Calculated properties

ZrO2 [P42/nmc], -2.25% uniaxial strain along [110], other dimensions held; DFT (PBEsol); energy relative to the unstrained cell: 8.938 meV/atom; uniaxial stress, positive in tension: -11.11 GPa
ordered AlSe0.5S0.5 [R3m]; DFT (LDA); hole mass (harmonic mean over directions): 0.476 m_e
InSb3Te6, sheet; SCAN (remark: doubtful: it includes the strain energy of another functional's geometry); formation energy: -0.1 eV/atom
Co9S8 [Fm-3m], +1.5% biaxial strain in the (110) plane; revTPSS; density of states within about 0.4 eV of the Fermi level: 0.452 states/eV per atom
ordered In0.25Ga0.25Al0.5N [Pm], +0.75% uniaxial strain along [100]; DFT (PBEsol); lowest optical phonon at the zone centre (negative if imaginary): 115.3 cm⁻¹; mean electronic relative permittivity: 5.670; long-wavelength refractive index (mean over directions): 2.381
KLaC2O6 [Cm], -1.5% biaxial strain in the (001) plane; DFT (PBEsol); volume: 13 Å³/atom
ZrGe2SiO8 [Cmmm]; DFT (PBE); volume: 10 Å³/atom
zinc-blende BeSe [F-43m], -3.6% uniaxial strain along [111], other dimensions held; PBE+D3(BJ) (remark: without LO-TO splitting); highest zone-center phonon: 558 cm-1 [measured: BeSe (F-43m): highest zone-centre phonon = 501 cm⁻¹ (film, Raman scattering)]
TaNbWC3 [Imm2]; PET-OMat-S (machine-learned potential); bulk modulus: 310 GPa
ordered Mg0.25Zn0.75S [Cm]; DFT (PBE); volume: 21 Å³/atom
RhPtCo3Al10 [Pm], +2.25% biaxial strain in the (001) plane; rev-vdW-DF2; density of states within about 0.4 eV of the Fermi level: 0.427 states/eV per atom
HfNF [F-43m], -3.6% uniaxial strain along [111], other dimensions held; DFT (PBE); calculated band gap: 3.9 eV
AcH2 [Fm-3m], -1.5% uniaxial strain along [111]; SevenNet-l3i5 (machine-learned potential) (remark: without LO-TO splitting); highest zone-center phonon: 916 cm-1
In3Na5O4 [I4/mmm]; PBE+D3(BJ) (remark: doubtful: it includes the strain energy of another functional's geometry); formation energy: -1.0 eV/atom
KH2PO3Te [Cm]; DFT (PBEsol); elastic Debye temperature: 267.4 K
ScBN2 [P3m1]; DFT (r2SCAN); volume: 10 Å³/atom
Ba2MnFeO6 [P4/mmm]; PET-OMat-S (machine-learned potential); bulk modulus: 112 GPa
HfSnC2 [P3m1]; WC; calculated band gap: 0.7 eV
HfS2, sheet, -2% uniaxial strain along a shortest lattice vector; HSEsol; electron affinity: 5.0 eV
ordered Hg0.5Cd0.5BaO2 [P4/mmm]; DFT (PBEsol); density of states within about 0.2 eV of the Fermi level: 0.165 states/eV per atom
CdSbSnCl [Pmmn]; RPBE (remark: doubtful: it includes the strain energy of another functional's geometry); formation energy: -0.2 eV/atom
Bi2Ga2AlN5 [I-4m2]; DFT (PBE); formation energy: 0.1 eV/atom
Ti [Im-3m]; DFT (PBE); lattice constant a: 3.249 Å; density: 4.637 g/cm³; mean distance to the nearest neighbour: 2.813 Å [measured: a = 3.307 Å (β, bcc, above 882 C), density = 4.35 g/cm³ (β, high-temperature phase, first solid formed on freezing)]
LiGaS2 [P3m1]; DFT (LDA); volume: 19 Å³/atom [measured: LiGaS2 (Pna21): volume = 20.01 Å³/atom (diffraction)]
ordered TaGe0.5Si1.5 [C2]; SevenNet-0 (machine-learned potential); formation energy: -0.4 eV/atom
MnCoNi2 [F-43m]; DFT (PBEsol); volume: 11 Å³/atom
La4TeS3O4 [Cm], +1% biaxial strain in the (100) plane; PET-MAD-S 1.6 (machine-learned potential); volume: 21 Å³/atom
Si2N2O [Cmc21], -4.5% biaxial strain in the (010) plane; DFT (PBEsol); calculated smallest direct gap: 5.657 eV
Mg2CuZnO4 [Amm2]; DFT (PBEsol); magnetic moment: 0.1 μB/atom
GaN [P63/mmc]; DFT (LDA); hole mass (harmonic mean over directions): 1.464 m_e [measured: GaN (hexagonal, P63mc): hole mass = 0.8 m_e (300 K)]
Sn2SiGeO8 [Pmmm], -0.5% uniaxial strain along [100]; r2SCAN+D3(BJ); electron effective mass: 0.26 m_e
NiFe [P-6m2], +4.5% shear strain between [1-100] and [0001]; optB88-vdW; density of states within about 0.2 eV of the Fermi level: 0.959 states/eV per atom; mean Fermi velocity: 3.074 10⁵ m/s; spin polarisation near the Fermi level: -52.88 %; largest spin moment on one atom: 2.433 μB; energy relative to the unstrained cell: 4.478 meV/atom; shear stress: 2.833 GPa [measured: unstrained Fe0.5Ni0.5 (alloy, Fm-3m): ordered moment = 2.54 μB (single crystal, for Fe, 300 K, disordered, neutron scattering)]